Within RPBE, a neutral native Ti interstitial ($\mathrm{Ti_{i}}$) in TiSiC$_{2}$ in P3m1, #156 (36-atom cell) is found to have a calculated widest gap near the Fermi level of 0.998 eV and a calculated gap between filled and empty levels of 0.000 eV.
Within rSCAN, Bi incorporated on the Pb sublattice ($\mathrm{Bi_{Pb}}$) in rock-salt PbSe (1 in 16) is found to have a calculated widest gap near the Fermi level of 0.547 eV and a calculated gap between filled and empty levels of 0.000 eV. When undoped PbSe (cubic, Fm-3m) is measured, the band gap is 0.28 eV.
A neutral Sc vacancy in Sc2MgO4 in Fd-3m (28-atom cell) was studied in HSE, where its calculated widest gap near the Fermi level equals 3.888 eV, its net spin moment of the cell equals 3 μB and its largest spin moment on one atom equals 0.504 μB.
A neutral Al-on-In antisite in InAl3N4 in P3m1 (32-atom cell) was studied in PBE0, where its calculated widest gap near the Fermi level equals 3.788 eV and its calculated gap between filled and empty levels equals 3.788 eV.
A neutral missing N atom ($\mathrm{v_{N}}$) (site 5 of 8) in GeSi$_{5}$N$_{8}$ in Pm, #6 (28-atom cell) was studied in GGA-PBEsol (remark: doubtful), where its calculated widest gap near the Fermi level equals 1.645 eV.
Within GGA-PBEsol, N substituting for O (site 2 of 3) in HfTi3O8 in C222 (1 in 24) is found to have a calculated widest gap near the Fermi level of 1.101 eV and a calculated gap between filled and empty levels of 0.746 eV.
A sheet of CdSnCl6 was studied in HSE, where its calculated widest gap near the Fermi level equals 4.365 eV and its calculated gap between filled and empty levels equals 4.365 eV.
Within HSE, Hg substituting for Sc (site 2 of 3) in InSc3Al2N6 in P3m1 (1 in 9) is found to have a calculated widest gap near the Fermi level of 2.343 eV, a calculated gap between filled and empty levels of 0.000 eV, a net spin moment of the cell of 0.994 μB and a largest spin moment on one atom of 0.165 μB.
Within GGA-PBE, a neutral missing N atom ($\mathrm{v_{N}}$) (site 2 of 2) in β-Si$_{3}$N$_{4}$ in P6$_{3}$/m, #176 (28-atom cell) is found to have a calculated widest gap near the Fermi level of 1.146 eV and a calculated gap between filled and empty levels of 0.000 eV. In experiments on undoped Si3N4 (amorphous), the band gap is 5.0 eV (approximate value).
Within HSEsol, a neutral missing H atom ($\mathrm{v_{H}}$) in H$_{2}$CoO$_{2}$ in C2/m, #12 (30-atom cell) is found to have a calculated widest gap near the Fermi level of 2.946 eV, a calculated gap between filled and empty levels of 2.946 eV, a net spin moment of the cell of 3 μB and a largest spin moment on one atom of 2.650 μB.
Within HSE06@PBE, a neutral Ge-on-Si antisite defect ($\mathrm{Ge_{Si}}$) (site 1 of 3) in SiGe in C2/m, #12 (36-atom cell) is found to have a calculated widest gap near the Fermi level of 1.052 eV and a calculated gap between filled and empty levels of 1.052 eV. In the lab, Si0.5Ge0.5 (alloy, amorphous) shows an optical gap of 1.45 eV (film, hydrogenated a-Si,Ge:H, about 50 at.% Ge, glow discharge, Tauc plot).
Within TPSS, CdScInO$_{4}$ in R3m, #160 is found to have a calculated widest gap near the Fermi level of 1.273 eV and a calculated gap between filled and empty levels of 1.273 eV.
Within HSE06@PBE, Mg5ZnO6 in P-6m2 is found to have a calculated widest gap near the Fermi level of 4.475 eV and a calculated gap between filled and empty levels of 4.475 eV.
A neutral Cd-on-Zn antisite defect ($\mathrm{Cd_{Zn}}$) in Cd$_{3}$ZnS$_{4}$ in P3m1, #156 (32-atom cell) was studied in HSE06@PBE, where its calculated widest gap near the Fermi level equals 2.245 eV and its calculated gap between filled and empty levels equals 2.245 eV.
Cl substituting for O (next to 2 Ti) in BaTiO3 in Amm2 (16.7% Cl) was studied in r²SCAN, where its calculated widest gap near the Fermi level equals 2.249 eV and its calculated gap between filled and empty levels equals 0.000 eV. Measurements on BaTiO3 (perovskite) find a band gap of 3.2 eV (approximate, undoped).
Within r²SCAN, Ge incorporated on the Al sublattice ($\mathrm{Ge_{Al}}$) (site 1 of 2) in ZnAl$_{2}$S$_{4}$ in I$\bar{4}$, #82 (25% Ge) is found to have a calculated widest gap near the Fermi level of 1.770 eV and a calculated gap between filled and empty levels of 0.000 eV. Experimentally, undoped ZnAl2S4 (Fd-3m) has a band gap of 3.5 eV (single crystal, 300 K, optical absorption edge).
Within GGA-PBE, F incorporated on the O sublattice ($\mathrm{F_{O}}$) (next to 2 W) in WO$_{3}$ in Cmcm, #63 (4.17% F) is found to have a calculated widest gap near the Fermi level of 0.698 eV and a calculated gap between filled and empty levels of 0.000 eV. When undoped WO3 (P21/c) is measured, the band gap is 2.62 eV.
SnS$_{2}$ in I4$_{1}$/amd, #141 was studied in HSE, where its calculated widest gap near the Fermi level equals 2.014 eV and its calculated gap between filled and empty levels equals 2.014 eV. When SnS2 (P-3m1) is measured, the band gap is 2.2 eV (298 K, direct).
Sb incorporated on the Pb sublattice ($\mathrm{Sb_{Pb}}$) in Ba$_{2}$HfPbO$_{6}$ in P4/mmm, #123 (1 in 4) was studied in optB86b-vdW, where its calculated widest gap near the Fermi level equals 1.291 eV and its calculated gap between filled and empty levels equals 0.000 eV.
Sb incorporated on the S sublattice ($\mathrm{Sb_{S}}$) in a sheet of InS (12.5% Sb) was studied in HSE, where its calculated widest gap near the Fermi level equals 1.620 eV, its net spin moment of the cell equals 1 μB and its largest spin moment on one atom equals 0.259 μB.
Within GGA-PBE, B$_{3}$Al$_{2}$As$_{5}$ in C2, #5 is found to have a calculated widest gap near the Fermi level of 0.989 eV and a calculated gap between filled and empty levels of 0.989 eV.
A neutral H interstitial in HfZrGeSnO8 in I-4 (24-atom cell) was studied in HSE06@PBE (remark: doubtful), where its calculated widest gap near the Fermi level equals 2.471 eV.
Within GGA-PBE, a neutral S vacancy (site 2 of 3) in HfZrS3Se in P3m1 (24-atom cell) (remark: doubtful) is found to have a calculated widest gap near the Fermi level of 0.264 eV.
Within r²SCAN, Ge5SiN8 in I-4 is found to have a calculated widest gap near the Fermi level of 2.667 eV and a calculated gap between filled and empty levels of 2.667 eV.
A neutral Al-on-Sc antisite defect ($\mathrm{Al_{Sc}}$) in Sc$_{2}$AlGaN$_{4}$ in P4/mmm, #123 (32-atom cell) was studied in PBE0, where its calculated widest gap near the Fermi level equals 2.048 eV and its calculated gap between filled and empty levels equals 2.048 eV.
S incorporated on the Cl sublattice ($\mathrm{S_{Cl}}$) in CsKHCl in P4mm, #99 (1 in 8) was studied in GGA-PBEsol (remark: doubtful: the moment doesn't fit the electron count, so bands are partly filled on this k-mesh), where its calculated widest gap near the Fermi level equals 3.166 eV and its calculated gap between filled and empty levels equals 0.000 eV.
Al6PAs2Sb3 in Pm was studied in HSE06@PBE, where its calculated widest gap near the Fermi level equals 1.235 eV and its calculated gap between filled and empty levels equals 1.235 eV.
A neutral missing Hf atom ($\mathrm{v_{Hf}}$) in HfGeO$_{4}$ in Cmmm, #65 (under -0.8% of biaxial strain in the (010) plane (on the ordered crystal's own axes), 24-atom cell) was studied in GGA-PBEsol (remark: doubtful: the moment doesn't fit the electron count, so bands are partly filled on this k-mesh), where its calculated widest gap near the Fermi level equals 1.932 eV and its calculated gap between filled and empty levels equals 0.000 eV.
Within LDA+U, Zn incorporated on the Ga sublattice ($\mathrm{Zn_{Ga}}$) in InGaSe$_{2}$ in P$\bar{3}$m1, #164 (under -1.2% of biaxial strain in the (0001) plane, 1 in 8) (remark: doubtful) is found to have a calculated widest gap near the Fermi level of 0.319 eV.
Within LDA, In incorporated on the Zn sublattice ($\mathrm{In_{Zn}}$) (site 2 of 2) in MgZnO$_{2}$ in C2/m, #12 (1 in 9) is found to have a calculated widest gap near the Fermi level of 1.975 eV and a calculated gap between filled and empty levels of 0.000 eV. When MgZnO2 (alloy, P63mc) is measured, the band gap is 4.5 eV (film).
Within HSE, Sb incorporated on the P sublattice ($\mathrm{Sb_{P}}$) (site 1 of 3) in As$_{4}$P$_{3}$Cl$_{3}$ in Pc, #7 (1 in 12) is found to have a calculated widest gap near the Fermi level of 1.140 eV and a calculated gap between filled and empty levels of 1.140 eV.
Within GGA-PBEsol, B incorporated on the Si sublattice ($\mathrm{B_{Si}}$) in TiSiO$_{4}$ in Cmmm, #65 (1 in 4) is found to have a calculated widest gap near the Fermi level of 1.513 eV and a calculated gap between filled and empty levels of 0.000 eV.